Computed values

According to DFT (r2SCAN), tetragonal AgCu2AlS4 (space group #121) has an atomic volume of 19.2 Å^3/atom.

According to DFT (r2SCAN), monoclinic CaSbO2Cl (space group #11) has an atomic volume of 19.1 Å^3/atom.

According to MACE-MPA-0 (machine-learned potential), tetragonal ScMn2Si2 (space group #139) has a second-order elastic constant C44 of 77.17 GPa and a Poisson's ratio (Voigt–Reuss–Hill average) of 0.243.

At the DFT (PBEsol) level, YSc2In2N5 (space group R-3m) (-0.75% biaxial strain in the (0001) plane) shows a strain energy of 1.967 meV atom⁻¹ and a ⟨σ∥⟩ (tension positive) of -3.243 GPa.

At the MACE-MPA-0 (machine-learned potential) level, rhombohedral Pb3Sc4O9 (space group #148) shows a bulk modulus B0 of 123 GPa.

According to rVV10, Hf2Ti2SSe7 (space group P3m1) (+1% biaxial strain in the (0001) plane) has an atomic volume of 24.1 Å^3/atom.

According to PET-MAD-S 1.6 (machine-learned potential), monoclinic K2Li4LaAcAs4 (space group #12) has an atomic volume of 25.2 Å^3/atom.

According to DFT (LDA), trigonal NaLiNb2S4 (space group #164) has a Debye temperature ΘD from the average sound velocity of 481.6 K.

At the DFT (PBEsol) level, hexagonal WVRh6 (space group #187) shows a ΔEf of -0.36 eV atom⁻¹.

According to DFT (r2SCAN), tetragonal CsRb2ReO4 (space group #82) (+2.4% biaxial strain in the (001) plane) has an atomic volume of 22.3 Å^3/atom.

According to DFT (r2SCAN), trigonal Sr2MgSe3 (space group #164) (remark: without LO-TO splitting) has a highest Γ-point phonon frequency of 260 cm-1.

According to DFT (r2SCAN), BaOsRuO6 (space group P312) (remark: doubtful) has a calculated minimum direct band gap of 0.375 eV.

At the PBEsol+SOC level, tetragonal Sr2FeO2Cl2 (space group #139) shows a net magnetization of 0.51 μB/atom.

At the PET-MAD-S 1.6 (machine-learned potential) level, Cd2Hg2ZnSe5 (space group Cm) shows a bulk modulus B0 of 50 GPa.

At the vdW-DF-cx level, Zn2Mg2SeTe3 (space group R3m) shows a harmonic average of the effective mass of holes over crystal directions of 0.278 mₑ.

According to DFT (r2SCAN), orthorhombic ordered Mg0.5Zn0.5O (space group #65) has a distance from O to its farthest first-shell neighbor of 2.010 angstrom.

According to PET-MAD-S 1.6 (machine-learned potential), tetragonal BeAg2SnSe4 (space group #82) has a bulk modulus B0 of 52 GPa.

According to DFT (LDA), orthorhombic Sc2Se2Te (space group #71) (remark: without LO-TO splitting) has a highest Γ-point phonon frequency of 258 cm-1.

At the hybrid DFT (HSE06) level, rhombohedral Zn5S2SeTe2 (space group #160) shows a calculated minimum direct band gap of 1.342 eV.

At the hybrid DFT (HSE06) level, rhombohedral CaCd2Zn2Te5 (space group #160) shows a calculated minimum direct band gap of 1.570 eV.

At the PET-OMat-S (machine-learned potential) level, trigonal Ta2Nb2CN (space group #156) shows a modulus of rigidity (Hill average) of 91.07 GPa, a Young's modulus (Voigt–Reuss–Hill average) of 241.3 GPa, a second-order elastic constant C11 of 382.2 GPa, a second-order elastic constant C12 of 127.7 GPa, a second-order elastic constant C13 of 160.8 GPa and a second-order elastic constant C33 of 406.3 GPa.

At the PET-OMat-S (machine-learned potential) level, HfPd2Ag (space group I4/mmm) (on the lattice of HfPd2Cu) (remark: without LO-TO splitting) shows a highest Γ-point phonon frequency of 206 cm-1.

At the PET-OMat-S (machine-learned potential) level, In2PAs (space group R-3m) shows a minimum optical phonon frequency ω_min at the Γ point (imaginary modes negative) of 34.59 cm-1, a Tr(κL)/3 at 300 K of 13.48 W/(m K), a phonon thermal conductivity perpendicular to the c-axis at 300 K of 13.93 W/(m K), a c-axis component of the lattice thermal conductivity tensor at 300 K of 12.60 W/(m K) and an isotropic average of the lattice thermal conductivity tensor at 300 K in the absence of isotopic disorder of 13.51 W/(m K).

According to r2SCAN+D4, tetragonal Al5P2AsN2 (space group #119) (at 3 GPa) has an ε(0) of 11.1.

According to EAM (force field), tetragonal Pt2AuCu (space group #123) has a bulk modulus B0 of 230 GPa.

At the r2SCAN+D3(BJ) level, SnGeSe4 (space group C2/m) (+1.5% biaxial strain in the (100) plane, other dimensions held) shows an average nearest-neighbour interatomic distance of 2.612 angstrom, a minimum first-shell distance around Se of 2.579 angstrom and a distance from Se to its farthest first-shell neighbor of 2.715 angstrom.

According to PET-OMat-S (machine-learned potential), hexagonal tantalum(IV) carbide (space group #189) has an atomic volume of 12.3 Å^3/atom. In experiments on TaC (Fm-3m), the volume is 11.04 Å³/atom (diffraction).

According to PBEsol+D3, tetragonal AuGaSe2 (space group #84) has an atomic volume of 26.8 Å^3/atom.

At the HSE12s level, Zr2MoAu (space group Fm-3m) (remark: without LO-TO splitting) shows a highest Γ-point phonon frequency of 194 cm-1.

At the DFT (r2SCAN) level, tetragonal LaCuAl2Ga (space group #107) shows a minimum optical phonon frequency ω_min at the Γ point (imaginary modes negative) of 107.9 cm-1.

According to N12, cubic IrIn2 (space group #225) has an atomic volume of 21.1 Å^3/atom.

At the DFT (PBEsol) level, Sc2In2Y3N7 (space group R3m) shows a minimum optical phonon frequency ω_min at the Γ point (imaginary modes negative) of 59.36 cm-1.